PtCo2 (I41/amd, #141) | PBEsol+DMFT | maximum PM-phase persistent d-shell moment: 1.062 μ_B | largest instantaneous d-shell moment m_inst: 1.723 μ_B | quasiparticle mass renormalisation: 2.477
Sn3Ge2Si7 (Cm, #8) | PBEsol | electronic density of states near the Fermi level (within about 0.4 eV): 0.130 states/eV per atom
(001) ordered SrSe0.8Te0.2 surface (I4/m, #87), 9.4 Å film | MACE-MPA-0 (machine-learned potential) | E_surf: 0.32 J m⁻²
(101) Ag4Au5Ge surface (P4/mmm, #123), 11.4 Å film | PBEsol+D3(BJ) (remark: doubtful: it includes the strain energy of another functional's geometry) | E_surf: 1.83 J m⁻²
SnAg4Ba2Ge3 (P-4m2, #115), neutral Ge self-interstitial (Ge(i)), 30-atom cell, from the pure elements | SevenNet-l3i5 (machine-learned potential) | E_form: 0.95 eV
neptunium trihydride (NpH3) (P-3m1, #164), neutral H vacancy (V(H)) (site 1 of 3), 48-atom cell, H-rich | HSE06 (remark: doubtful: it includes the strain energy of another functional's geometry) | E_form: -1.82 eV
Nb3SiN (Cmcm, #63), neutral N vacancy (V(N)), 30-atom cell | HSE12s | electronic density of states near the Fermi level (within about 0.4 eV): 0.364 states/eV per atom
(010) HfIn2SiO7 surface (Cm, #8), 4.4 Å film | PBEsol | E_surf: 1.15 J m⁻²
AlFe3Sc2 (P63/mmc, #194), Y on the Sc site (Y(Sc)), 1 in 12 | MACE-MPA-0 (machine-learned potential) | ΔE_sub: 0.65 eV
RhNi3Ta2 (Amm2, #38) | LDA | electronic density of states near the Fermi level (within about 0.4 eV): 0.567 states/eV per atom
(010) CdRbGeAs2 surface (P-1, #2), 15.6 Å film | HISS | electron affinity χ: 2.45 eV
BaPdO3 (C2/m) | HSE06 | V/N: 14.9 Å^3/atom
RhFe4Zr5 (P4/mmm, #123) | PBEsol | formation energy from the elements: -0.34 eV/atom
kyanite (Al2SiO5), Be on the Si site (Be(Si)) (site 1 of 2), 1 in 4 | SevenNet-0 (machine-learned potential) | ΔE_sub: 5.25 eV
copper zinc silicon sulfide (Cu2ZnSiS4) (Pmn21, #31), Ga on the Zn site (Ga(Zn)), 1 in 4 | r2SCAN | net spin magnetic moment per cell: 1 μ_B | maximum atom-resolved spin moment: 0.242 μ_B
BiScSrBaO6 (R3, #146) | PBEsol | V/N: 14.2 Å^3/atom
SbH4Br (P4/nmm) | PET-OMAD-S+D3(BJ) (machine-learned potential) | formation energy from the elements: 0.02 eV/atom
Ba2TiRuO6 (Fm-3m) | PBEsol (remark: doubtful: two programs disagree under PBEsol) | net spin moment: 0.20 μ_B/atom
Ge6SSe3Te2 (P3m1, #156), Bi on the Te site (Bi(Te)) (site 2 of 2), 1 in 6 | HSE06 | calculated widest gap in the density of states around EF: 0.300 eV | calculated energy separation between the highest filled and lowest empty states: 0.000 eV
Pd5V3 (Cmmm, #65), neutral Pd vacancy (Vac(Pd)) (site 3 of 3), 32-atom cell | r2SCAN+D3(BJ) | spin polarization around the Fermi energy: 31.28 % | maximum atom-resolved spin moment: 1.765 μ_B
CaMg4Sn3 (P4/mmm), Cd substituting for Mg, 12.5% Cd | AM05 | electronic density of states near the Fermi level (within about 0.4 eV): 0.283 states/eV per atom
(001) Gd2S3-type yttrium oxide surface, 19.2 Å film | EV93 | ionization potential: 3.72 eV
Mg4CdZnSe6 (P2/m), neutral Se vacancy (site 4 of 4), 24-atom cell, from the pure elements | PET-MAD-S 1.6 (machine-learned potential) | E_form: 4.01 eV
InAl3P2As2 (Amm2) | HSE06 | calculated widest gap in the density of states around EF: 1.616 eV | calculated energy separation between the highest filled and lowest empty states: 1.616 eV
SnHf3Se8 (P2/m, #10), sheet, 2 layers | rVV10 | cleaving energy: 0.40 J m⁻²
Ge2TeS2 (Cc, #9), In on the Ge site (In(Ge)) (4-fold site), 1 in 12 | r2SCAN | calculated widest gap in the density of states around EF: 1.437 eV | calculated energy separation between the highest filled and lowest empty states: 0.000 eV
Sn2Mn2Cu (Pmma, #51), Al on the Sn site (Al(Sn)) (6-fold site), 25% Al | TPSS | electronic density of states near the Fermi level (within about 0.4 eV): 0.678 states/eV per atom | spin polarization around the Fermi energy: -28.84 % | net spin magnetic moment per cell: 10.68 μ_B | maximum atom-resolved spin moment: 2.987 μ_B
FeAl6Si2 (P-62m), Ga substituting for Si, 1 in 6 | OFR2 | electronic density of states near the Fermi level (within about 0.4 eV): 0.383 states/eV per atom
TiS2 (C2/m), sheet, 4 layers | HSE06+D3(BJ) | calculated E_gap: 0.59 eV [experiment: TiS2 (P-3m1): band gap = 1.0 eV (film, 1 layer, ARPES)]
ZnP2 (Pna21), (100) surface, 9.2 Å film | r2SCAN+D3(BJ) | ionization potential: 5.13 eV
(110) AlGaPt2Sr2 surface (Ibam, #72), 11.4 Å film | HSE06 | electronic density of states near the Fermi level (within about 0.2 eV): 0.478 states/eV per atom
In2K2AsP (P-1, #2) | PET-MAD-S 1.6+D3(BJ) (machine-learned potential) | formation energy from the elements: -0.57 eV/atom